DFT results

| Crystal | Space group | Case | Theory | Remark | Result | measured |
|---|---|---|---|---|---|---|
| CaCoGa6 | P4/mmm | neutral Ga vacancy defect (VGa) (9-fold site), 32-atom cell, from the pure elements | SevenNet-l3i5 (machine-learned potential) | - | defect formation enthalpy ΔHf 1.03 eV | - |
| BaAu2Ga2 | P4/nmm | neutral Ga vacancy defect (VGa) (5-fold site), 40-atom cell | HSE06 | - | density of electronic states g(E) within roughly 0.4 eV on either side of the Fermi level 0.435 states/eV per atom | - |
| Rh3CoGa4 | P4/mmm | - | PBEsol | - | net magnetization 0.05 μB per atom | - |
| (001) Pd3AuSn surface | C2/c | 6.9 Å film | PBEsol | - | surface energy σ 1.23 J/m² | - |
| BeCu2Br4 | I-42m | - | GW (G0W0@r2SCAN) | - | computed width of the largest electronic gap close to EF 3.418 eV; computed energy gap between occupied and unoccupied states 3.418 eV | - |
| Nb3W3PtAl | R3 | - | vdW-DF | doubtful: it includes the strain energy of another functional's geometry | mixing energy relative to W6PtAl and Nb6PtAl in the Pm-3 structure 24.68 meV/atom | - |
| m-LaNbO4 | - | Nb-site Lu (LuNb), 1 in 4 | AM05 | doubtful: it includes the strain energy of another functional's geometry | substitution energy 3.25 eV | - |
| Ba2IrCuS6 | I4/m | - | r²SCAN | doubtful: it includes the strain energy of another functional's geometry | heat of formation -1.07 eV/atom | - |
| (010) ScIn2N3 surface | Immm | 9.3 Å film | HSEsol | - | computed direct band gap 1.583 eV | - |
| 4H-Ag | P63/mmc | (11-20) surface, 7.2 Å film | r2SCAN+D3(BJ) | doubtful | density of electronic states g(E) within roughly 0.2 eV on either side of the Fermi level 0.203 states/eV per atom | - |
| Sc2C | P-3m1 | Cd substituting for Sc, 1 in 18 | rev-vdW-DF2 | doubtful: it includes the strain energy of another functional's geometry | substitution energy 1.38 eV | - |
| CaCdI4 | C2/m | - | r2SCAN+D3(BJ) | - | directional harmonic mean hole mass ⟨1/mh*⟩⁻¹ 0.769 m_0 | - |
| Cs2SrSn2Se4 | C2/m | - | SevenNet-0 (machine-learned potential) | - | V/N 36.6 Å^3/atom | - |
| TaAu4 | C2/m | V substituting for Ta, 1 in 6 | PBEsol | - | substitution energy -0.26 eV | - |
| TaGaOCl4 | C2 | 2D sheet, 1 layer | r²SCAN | - | effective mass of electrons 0.79 m_0 | - |
| AuInSn | Cm | - | r2SCAN+rVV10 | - | density of electronic states g(E) within roughly 0.4 eV on either side of the Fermi level 0.347 states/eV per atom | - |
| NbWMo2 | F-43m | W-site Zr (ZrW), 1 in 8 | HSE06 | - | substitution energy 0.67 eV | - |
| (11-20) Ge5Si4C surface | R3m | 3.8 Å film | HSE06 | - | computed electronic band gap 0.41 eV | - |
| AsSe2 | C2/m | S substituting for Se (site 3 of 4), 1 in 24 | PET-OMAD-S+D3(BJ) (machine-learned potential) | - | substitution energy -0.18 eV | - |
| (010) ordered GeS0.5Te0.5 surface | P21/m | 8.0 Å film | HSE06 | - | computed electronic band gap 1.01 eV | - |
| AgAlS2 | P3m1 | Ag-site In (InAg), 1 in 9 | DD-r2SCANH | - | computed width of the largest electronic gap close to EF 2.266 eV; computed energy gap between occupied and unoccupied states 2.266 eV | undoped AgAlS2 (I-42d): band gap = 3.13 eV (single crystal, room-temperature gap) |
| Ta2Ti6Si5Ge3 | Pm | Ta-site Mo (MoTa) (next to 3 Ge, 5 Si, 2 Ta and 2 Ti), 1 in 4 | PBEsol | - | density of electronic states g(E) within roughly 0.4 eV on either side of the Fermi level 0.615 states/eV per atom | - |
| Au4InSb3 | Cm | - | r²SCAN | - | density of electronic states g(E) within roughly 0.4 eV on either side of the Fermi level 0.381 states/eV per atom | - |
| (11-20) Ni3GeSi surface | P-6m2 | 11.4 Å film | HSE06 | - | density of electronic states g(E) within roughly 0.2 eV on either side of the Fermi level 0.350 states/eV per atom | - |